Simulation summary

r²SCAN+rVV10 run on K₃Sb [P6₃/mmc] finished: calculated direct gap E_g,dir = 0.807 eV; vs experimental value: band gap 1.1 eV (α)
r2SCAN run on LaYO3 [P21/m], (010) surface, 7.5 Å film finished: calculated direct gap E_g,dir = 3.636 eV
rev-vdW-DF2 run on PbBi₂Te₄ [R3m], 2D slab, 1L (remark: doubtful: the gap is so narrow that the bands may be crossed or inverted) finished: calculated direct gap E_g,dir = 0.266 eV
PBEsol run on Li₂NbBiO₆ [R3̄], (112̄0)-oriented surface, 10.4 Å thick finished: calculated direct gap E_g,dir = 1.013 eV
LDA run on KNa₂AsO₄ [I4̄2m], (1 0 0)-oriented surface, 5.7 Å thick finished: calculated direct gap E_g,dir = 3.326 eV
PBE0@PBE run on SrMgO₂ [Pnma] finished: calculated direct gap E_g,dir = 5.514 eV
HSEsol run on 1T-SnSe2 [P-3m1], sheet, 3 layers finished: calculated direct gap E_g,dir = 1.506 eV; vs experimental value: bulk SnSe2 (CdI2 type (C6), P-3m1): smallest direct gap 1.62 eV (direct transition, optical absorption)
HSE06@PBE run on hexagonal CdTe, (112̄0)-oriented surface, 11.7 Å thick finished: calculated direct gap E_g,dir = 2.033 eV; vs experimental value: CdTe (P63mc): band gap 1.47 eV (film, UV-Vis absorption)
PBEsol run on Ge2Sb2Te5 [Cm], (010) surface, 6.0 Å film finished: calculated direct gap E_g,dir = 0.519 eV; vs experimental value: bulk Ge2Sb2Te5 (alloy, P-3m1): optical gap 0.5 eV (optical absorption edge)
HSE06@PBE run on InAl₂P₃ [Imm2], (1 0 0)-oriented surface, 7.9 Å thick finished: calculated direct gap E_g,dir = 2.497 eV
HSE06@PBE run on ordered Cd₀.₅Zn₀.₅S [R3m], (112̄0)-oriented surface, 11.8 Å thick finished: calculated direct gap E_g,dir = 2.809 eV
HSE06@PBE run on GaAlS₃ [C2/m], (0 1 0)-oriented surface, 3.6 Å thick finished: calculated direct gap E_g,dir = 2.551 eV
HSE06@PBE run on Au₂O₃ [Fdd2], (0 1 0)-oriented surface, 13.0 Å thick (remark: doubtful: the step to a band edge, which was taken from another method's bands, may not hold here) finished: calculated direct gap E_g,dir = 1.152 eV
HSE06 run on ScCu₃In₂O₆ [C2/m], (0 1 0)-oriented surface, 4.9 Å thick finished: calculated direct gap E_g,dir = 1.766 eV
LDA run on CaCdBr4 [P2/m], sheet, 1 layer finished: calculated direct gap E_g,dir = 3.472 eV
r2SCAN run on B1 LiCl, (1 1 0)-oriented surface, 14.3 Å thick finished: calculated direct gap E_g,dir = 5.980 eV; vs experimental value: bulk LiCl (NaCl structure, Fm-3m): band gap 9.4 eV
PBEsol run on HfTiO4 [C2/m], (100) surface, 10.1 Å film finished: calculated direct gap E_g,dir = 2.602 eV
HSE06 run on In₃P₂As [P3m1], (112̄0)-oriented surface, 8.3 Å thick finished: calculated direct gap E_g,dir = 1.929 eV
PBE0@PBE run on SrPbCl₄, (112̄0) surface slab, ~8 Å thick ({110} of the parent cubic lattice), outermost Pb replaced by Ge finished: calculated direct gap E_g,dir = 5.361 eV
LDA run on thortveitite-type Sc₂Si₂O₇ finished: calculated direct gap E_g,dir = 4.492 eV
r2SCAN run on WMoTe4 [C2/m], sheet, 2 layers finished: calculated direct gap E_g,dir = 1.116 eV
HSE06@PBE run on LaNbO₄ [I4₁/a] finished: calculated direct gap E_g,dir = 6.299 eV; vs experimental value: LaNbO4 (monoclinic fergusonite, C2/c): band gap 4.35 eV (powder, UV-vis diffuse reflectance)
HSE06 run on chalcopyrite CuInSe₂ [I4̄2d], (1 1 0)-oriented surface, 4.1 Å thick finished: calculated direct gap E_g,dir = 2.258 eV; vs experimental value: bulk CuInSe2 (chalcopyrite, I-42d): band gap 1.04 eV (single crystal, 300 K, spectroscopic ellipsometry)
LDA run on rock salt PbS, (0 0 1)-oriented surface, 11.8 Å thick finished: calculated direct gap E_g,dir = 1.129 eV; vs experimental value: bulk PbS (rocksalt, Fm-3m): smallest direct gap 0.41 eV (300 K)